Crystal, Symmetry, Case, Functional, Result, measured
Cs2KSnOF5, I4mm, -, mTASK, theoretical lowest direct bandgap 5.748 eV, -
YAg2Ga2, I4/mmm, -, r²SCAN, density of states within about 0.2 eV of the Fermi energy 0.441 states/eV per atom, -
Li3YAs2, P-3m1, in the Li3AcAs2 lattice, HSE06, CBM effective mass 0.39 mₑ, -
gallium(III) antimonide (GaSb), Pa-3, -, PBEsol, density of states within about 0.4 eV of the Fermi energy 0.204 states/eV per atom; isotropic shear modulus μ (Hill approximation) 29.17 GPa; VRH Young's modulus 73.72 GPa; C11 87.54 GPa; C12 34.14 GPa; C44 30.95 GPa, "GaSb (F-43m): shear modulus = 34.2 GPa (isotropic average of measured elastic constants); GaSb (cubic, F-43m): Young's modulus = 76 GPa (298 K)"